Calculated properties

AuCaP [#38] by DFT-HSE06 → average DOS within approximately ±0.4 eV of the Fermi level 0.170 states/eV per atom
HfNbTa2Ge2 [Cmcm], at 10 GPa by r²SCAN+SOC → average DOS within approximately ±0.4 eV of the Fermi level 0.385 states/eV per atom
Bi4Hg3CdAs4 [#156] by DFT-r2SCAN → average DOS within approximately ±0.4 eV of the Fermi level 0.283 states/eV per atom, Γ-point frequency of the computational cell's topmost phonon branch 163.8 cm^-1, HgBiAs–CdBiAs mixing energy (P3m1 endmembers as reference) 6.617 meV/atom
NiCoV10 [#12] by BEEF-vdW → average DOS within approximately ±0.4 eV of the Fermi level 1.279 states/eV per atom
AlGa2B3N2Sb4 [#8], same cell size and shape as Ga2AlB3N2As4 by DFT-PBEsol → average DOS within approximately ±0.4 eV of the Fermi level 0.317 states/eV per atom
WPt [P-1] by r²SCAN-L → average DOS within approximately ±0.4 eV of the Fermi level 0.573 states/eV per atom
GaCdInZnSr [#5] by DFT-HSE06 → average DOS within approximately ±0.4 eV of the Fermi level 0.373 states/eV per atom, Γ-point frequency of the computational cell's topmost phonon branch 187.9 cm^-1, SrZnInGa2–SrZnInCd2 mixing energy (Imm2 endmembers as reference) 35.21 meV/atom
B5N3P2 [#8] by BEEF-vdW → average DOS within approximately ±0.4 eV of the Fermi level 0.134 states/eV per atom
La6As2SbBi3 [#12] by DFT-r2SCAN → average DOS within approximately ±0.4 eV of the Fermi level 0.139 states/eV per atom
beta-MgAgSb by DFT-HSE06 → average DOS within approximately ±0.4 eV of the Fermi level 0.256 states/eV per atom
IrCu3Al8 [#89] by DFT (LDA) → average DOS within approximately ±0.4 eV of the Fermi level 0.370 states/eV per atom, GH 46.97 GPa, Young's modulus E in the Hill approximation 125.3 GPa, Γ-point frequency of the computational cell's topmost phonon branch 348.4 cm^-1, Poisson's ratio (Hill) 0.334, polycrystalline longitudinal sound velocity 5.725 km/s
AlB2-type MnB2 [P6/mmm], -0.75% uniaxial strain along [1-100] by DFT (LDA) → average DOS within approximately ±0.4 eV of the Fermi level 0.311 states/eV per atom, max. atomic spin moment ms 2.162 μB [experiment: unstrained MnB2 (P6/mmm): ordered moment 2.6 μB (powder, for Mn, neutron diffraction)]